Simulation summary

rhombohedral TmFe12C6 in R-3m; PBE; heat of formation 0.01 eV atom⁻¹
Ta2Ni3Si in P63/mmc; PBE; lattice constant a 4.851 Å; c-axis length 7.667 Å
GeSe, 2D form, -1% equibiaxial in-plane strain; PBE+D3 (remark: doubtful); electron affinity 2.97 eV
hexagonal YGa2 in P6/mmm; PET-OMat-S (machine-learned potential); compression modulus 67 GPa
orthorhombic ordered GaAs0.5Sb0.5 in Pmm2, -2.4% (100) biaxial strain; PBE; cell volume per atom 25.9 Å³/atom
Ni2SiO4 spinel, +2.4% (111) biaxial strain; rigid-ion Morse (force field); cell volume per atom 9.8 Å³/atom; vs experiment: unstrained Ni2SiO4 (Fd-3m): volume 9.30 Å³/atom (293 K, diffraction)
In2GaAl2P5 in R3m, +1% biaxial strain in the (10-10) plane; PBEsol; harmonic average of the effective mass of holes over crystal directions 0.236 m₀; strain-induced change in total energy 2.048 meV per atom; average in-plane stress (tensile positive) 1.462 GPa
CoCrS2Br2, 2D form; PBEsol; average DOS within approximately ±0.2 eV of the Fermi level 0.224 states/eV per atom; spin polarisation of the electronic states near the Fermi level 29.46 %; largest local spin magnetic moment μ_spin 2.748 μ_B
alpha-MoB2, -1% (0001) biaxial strain; BLYP; cell volume per atom 9.1 Å³/atom; vs experiment: unstrained MoB2 (P6/mmm): volume 8.14 Å³/atom (diffraction)
orthorhombic ZrTiSiGe in Pmm2, uniaxial strain ∥ [100]: -1.5%; PET-OMat-S (machine-learned potential); cell volume per atom 17.3 Å³/atom
trigonal In2AlP2As in P3m1, pressure: 1 GPa; PBE+D4; cell volume per atom 24.4 Å³/atom
orthorhombic CdZnSSe in Pmm2; r²SCAN (remark: doubtful: it includes the strain energy of another functional's geometry); heat of formation -0.82 eV atom⁻¹
orthorhombic Mg6Zn2Te7Se in Imm2, -2.25% (001) biaxial strain; LDA; CBM effective mass 0.27 m₀
Al6As2PSb3 in Cm; PBEsol; cell volume per atom 25.6 Å³/atom
rhombohedral ScInGa2O6 in R3, +1.5% (0001) biaxial strain; PBEsol; lattice constant a 5.263 Å; c-axis length 13.82 Å; crystallographic density Dx 5.935 g/cm³; mean nearest-neighbour (NN) spacing 1.992 Å; shortest center-to-vertex distance in the Sc coordination polyhedron 2.060 Å; longest Sc bond length in the first coordination shell 2.194 Å
WMoSSe3 in Cm, +5.4% shear strain between [010] and [100]; LDA; strain-induced change in total energy 3.991 meV per atom; stress in shear 1.232 GPa
hexagonal ordered InSe0.5S0.5 in P-6m2, pressure: 1.5 GPa; vdW-DF-cx; cell volume per atom 27.0 Å³/atom
tetragonal Pb2ZrRuO6 in P4/mmm; LDA; net magnetization 0.13 μ_B/atom
trigonal ordered InP0.5As0.5 in P3m1; MS2; cell volume per atom 26.8 Å³/atom
monoclinic Fe3Se4 in C2/m; PBEsol; net magnetization 0.43 μ_B/atom; vs experiment: saturation moment per atom 0.0986 μB (ordered NiAs type)
monoclinic ordered TiSi0.5Ge0.5 in P2/m, uniaxial strain ∥ [100]: -3.6%; r²SCAN (remark: doubtful); average vF 3.943 10⁵ m/s
SiTe2, 2D form; r²SCAN; average DOS within approximately ±0.2 eV of the Fermi level 0.429 states/eV per atom
MgSn5O6 in Pm, at 2.5 GPa; r²SCAN+D3(BJ); lattice constant a 5.642 Å; cell length b 3.159 Å; c-axis length 11.59 Å; crystallographic density Dx 5.847 g/cm³; mean nearest-neighbour (NN) spacing 2.064 Å; shortest center-to-vertex distance in the Mg coordination polyhedron 1.932 Å
rhombohedral Cs2LiGaCl6 in R-3m, at the lattice parameters of Cs2LiScCl6; PBEsol; harmonic average of the effective mass of holes over crystal directions 1.702 m₀